Calculated properties

rutile-type SiO2 (100) surface, 10.5 Å thick film; LAK; calculated direct gap Eg,dir 5.681 eV [measured: bulk SiO2 (P42/mnm): optical gap 8.75 eV (single crystal, 290 K, optical absorption threshold)]
Sr2Cl2BrI (11-20) surface (R3m, rhombohedral), 7.2 Å thick film; HSE06@PBE; calculated direct gap Eg,dir 4.654 eV
KNaSe (F-43m), (110) surface, 10.3 Å film; PBE+D3(BJ); calculated direct gap Eg,dir 2.200 eV
columbite-type SnO2 (001) surface, 10.5 Å thick film; HSE06@PBE; calculated direct gap Eg,dir 2.094 eV [measured: SnO2 (Pbcn): band gap 3.74 eV (film, optical transmission)]